DFT results

vdW-DF2 gives Br1 Cd1 Hg1 S1 (space group Cmmm) a ΔHf of -0.3 eV atom⁻¹.

r²SCAN+D3 predicts that zinc-blende boron nitride has an incompressibility of 396 GPa. In the lab, it shows a bulk modulus of 369 GPa (cubic).

PET-OMATPES (a learned potential that was trained on r²SCAN), at its own relaxed structure and not DFT's gives orthorhombic arsenic anhydride a ΔHf of -1.2 eV atom⁻¹. Measurements on it find a formation enthalpy of -221.1 kcal/mol, or -1.37 eV/atom (298 K).

vdW-DF3-opt2 predicts that zinc-blende aluminium antimonide (remark: without LO-TO splitting) has a maximum zone-center phonon frequency (no LO-TO splitting) of 308 cm^-1. When it is measured, the highest zone-centre phonon is 319 cm⁻¹ (infrared reststrahlen reflectivity).

PBE+D3 gives K4 Nb2 S11 (space group Pca21) a volume of 25 A^3/atom. In the lab, it shows a volume of 25.87 Å³/atom (293 K, diffraction).

LAK gives NaCl-type ytterbium(II) sulfide (remark: without LO-TO splitting) a maximum zone-center phonon frequency (no LO-TO splitting) of 212 cm^-1. Experiment gives it a zone-centre TO phonon of 195 cm⁻¹ (300 K).

vdW-DF3-opt2 gives chalcopyrite copper indium ditelluride a ΔHf of -0.2 eV atom⁻¹. When it is measured, the formation enthalpy is -107.1 kJ/mol, or -0.2775 eV/atom.

G0W0@r²SCAN predicts that B1 lead monoselenide (geometry: r2SCAN-rVV10) has a computed energy band gap of 0.9 eV. In the lab, it shows a band gap of 0.27 eV (approximate).

HSE06 hybrid DFT predicts that orthorhombic YFeO3 (space group Pnma) has a static dielectric constant ε0 of 26.

RPBE gives HfB2O5 (space group P21/c) a C33 of 401 GPa, a C44 of 138 GPa and a C66 of 108 GPa.

HSEsol predicts that tetragonal cadmium diphosphide (remark: of the electrons alone, at long wavelengths) has an optical refractive index of 2.89 and a birefringence Δn of 0.0963. In experiments on CdP2 (P43212), the refractive index is 3.281 (single crystal, at 632.8 nm, along c, 293 K).

revTPSS predicts that Cs2 Ge3 Mg1 Se8 (space group P212121) has a unit cell dimension a of 7.745 angstrom, a cell length b of 13.582 angstrom and a unit-cell edge length c of 17.908 angstrom. Experimentally, it has a = 7.663, b = 12.724, c = 17.772 Å (293 K, diffraction, on the paper's own axes).

r2SCAN meta-GGA gives monoclinic aluminium molybdate a ΔHf of -2.5 eV atom⁻¹.

B3LYP predicts that rock-salt europium monotelluride (space group Fm-3m) (remark: in its own antiferromagnetic order) has a net spin moment of 0.0 μB/atom.

r²SCANh gives A15 Cr3Ga a volume of 15 A^3/atom. Measurements on it find a volume of 12.58 Å³/atom (diffraction).

B3LYP predicts that cubic BaTiO3 (space group Pm-3m) has a C33 of 293 GPa, a C44 of 132 GPa and a C66 of 132 GPa. In experiments on it, the C44 is 119 GPa (cubic).

r²SCAN+rVV10 gives zinc(II) bromide (space group I41/acd) a ΔHf of -1.0 eV atom⁻¹. In the lab, it shows a formation enthalpy of -328 kJ/mol (298 K).

rVV10 gives B2 RhGa a ΔHf of -0.6 eV atom⁻¹. In the lab, it shows a formation enthalpy of -146 kJ/mol (give or take 0.024, by direct synthesis calorimetry).

r²SCANh gives cadmium monoantimonide (space group Pbca) a C33 of 77.0 GPa, a C44 of 16.6 GPa and a C66 of 25.6 GPa.

RPBE gives MoSi2-type OsAl2 a volume of 14 A^3/atom.

PET-MAD, Reuss's bound at 300 K, on a structure that the potential relaxed and DFT didn't predicts that β-brass (CuZn) has an incompressibility of 105 GPa. When CuZn (Pm-3m) is measured, the bulk modulus is 116.2 GPa (298 K, adiabatic).

optB88-vdW gives L12 TmIn3 a unit cell dimension a of 4.610 angstrom. In experiments on it, a = 4.455 Å (diffraction).

vdW-DF3-opt2 predicts that Eu3 In2 P4 (space group Pnnm) has a volume of 24 A^3/atom. Measurements on it find a volume of 25.59 Å³/atom (90 K, diffraction).

HSEsol gives NaB15 (space group Imma) a ΔHf of 0.0 eV atom⁻¹.